First-principles data

NbMo2 (Fmmm, No. 69); PET-OMAD-S (machine-learned potential); bulk modulus K 222 GPa
Ni5Al3 (Cmmm, No. 65), Cu-for-Ni substitution (next to 6 Al and 7 Ni), 5% Cu doping, -2% biaxial strain in the (001) plane ({110} in the parent tetragonal cell); PBEsol; electronic density of states near the Fermi level (within about 0.4 eV) 0.469 states/eV per atom
Al3P2As (Imm2), (010) surface, 11.7 Å film; PW91 (remark: doubtful: it includes the strain energy of another functional's geometry); surface energy σ 0.94 J m⁻²
rhombohedral BN, isolated sheet, 1-layer-thick film; rev-vdW-DF2; mh* (harmonic average over directions) 0.648 m0
rutile VO2(100) slab, 9.2 Å thin film; PBE; ⟨dNN⟩ 1.840 Å; film thickness measured between the outermost atomic centers 8.838 Å; shortest interatomic contact 1.754 Å
InGaAs2(11-20) slab (P3m1, No. 156), 8.3 Å thin film; LDA; calculated Eg 1.12 eV [experimental value: Ga0.5In0.5As (alloy, F-43m): band gap 0.72 eV (polycrystal, 300 K, direct, n = 5e16 to 2.5e18 cm-3, photoconductivity)]
4H-SiC (P63mc, No. 186), neutral C-on-Si antisite (site 1 of 2), simulation box of 32 atoms; HSE06; calculated largest gap near EF 2.982 eV; calculated HOMO-LUMO energy gap ΔEHL 2.982 eV [experimental value: undoped SiC (4H, P63mc): band gap 3.26 eV (300 K)]
NbCo2Al(110) slab (P4/mmm, No. 123), 7.8 Å thin film; LDA (remark: doubtful: it includes the strain energy of another functional's geometry); surface energy σ 2.90 J m⁻²
rock-salt LuBi(001) slab, 15.3 Å thin film; optB86b-vdW; work function 4.16 eV
WMoS4 (Pm), sheet, 2 layers; PBE+D3(BJ) (remark: doubtful); EA 4.12 eV
NiCuAl(010) slab (Cm, No. 8), 6.8 Å thin film; AM05; electronic density of states near the Fermi level (within about 0.2 eV) 0.687 states/eV per atom
TiSiO4(100) slab (Pmn21, No. 31), 4.2 Å thin film; PBE; surface energy σ 1.71 J m⁻²
GaAl2AsSb2(010) slab (Imm2, No. 44), 6.4 Å thin film; rSCAN; EA 4.86 eV
ScInN2 (P2/m, No. 10), neutral Sc-on-In antisite (site 2 of 2), 24-atom host supercell, chemical potentials taken from the elemental phases; SevenNet-l3i5 (machine-learned potential); defect formation enthalpy ΔHf -4.39 eV
Ag2InGaTe4 (I-4, No. 82); LDA; volume 30.5 Å3/atom
InSbSeSTe, sheet; r2SCAN (remark: doubtful: it includes the strain energy of another functional's geometry); E_form -0.40 eV per atom
Cu(111) slab (Fm-3m, No. 225), 4.2 Å thin film; LDA; electronic density of states near the Fermi level (within about 0.2 eV) 0.352 states/eV per atom
Pt3Se4Te2(010) slab (C2/m, No. 12), 5.8 Å thin film; LDA; work function 5.57 eV
SnGe (F-43m), (110) surface, 4.3 Å film, hydrogen-capped; HSE06; EA 3.02 eV
Si5C3Ge2 (C2, No. 5); PBEsol; bulk modulus K 144 GPa
rock-salt TaC(001) slab, 4.5 Å thin film; LDA; electronic density of states near the Fermi level (within about 0.2 eV) 0.329 states/eV per atom
Au (Fm-3m), neutral O interstitial, 27-atom cell, from the pure elements; MACE-MPA-0 (machine-learned potential); defect formation enthalpy ΔHf 1.54 eV
B27 TiSi(100) slab, 13.1 Å thin film; PBE; calculated Eg 0.00 eV [experimental value: bulk TiSi (Pnma): band gap 0 eV (metallic, no gap)]
FeCoO2(110) slab (P4/mmm, No. 123), 4.2 Å thin film; revPBE (remark: not the ground state); work function 3.83 eV
MgCd4Se5 (R3m), (11-20) surface, 6.5 Å film; PBE; ⟨dNN⟩ 2.609 Å; film thickness measured between the outermost atomic centers 4.732 Å; shortest interatomic contact 2.530 Å
Cr3Si-type Mo3Si, neutral Si-on-Mo antisite, Mo-rich limit, 32-atom supercell; MS2 (remark: doubtful: it includes the strain energy of another functional's geometry); defect formation enthalpy ΔHf 2.26 eV
Hg2STe(11-20) slab (P3m1, No. 156), 6.6 Å thin film; PBE; calculated Eg 1.20 eV
3R-WS2 (R3m, No. 160), isolated sheet, 3L; rev-vdW-DF2 (remark: doubtful); ionization energy 5.46 eV [experimental value: WS2 (R3m): ionisation energy 5.74 eV (film, 1 layer)]
MoGeSi (I4mm); PET-OMAD-S (machine-learned potential); bulk modulus K 185 GPa
Ta2O2F3 (C2/c, No. 15), neutral Ta vacancy, simulation box of 28 atoms; PBE (remark: doubtful); electronic density of states near the Fermi level (within about 0.4 eV) 0.314 states/eV per atom
LN-type ZnSnO3(11-20) slab, 5.4 Å thin film; PBE; surface energy σ 1.09 J m⁻²
Ni2Cu(100) slab (I4/mmm, No. 139), 6.2 Å thin film; PBE; work function 4.55 eV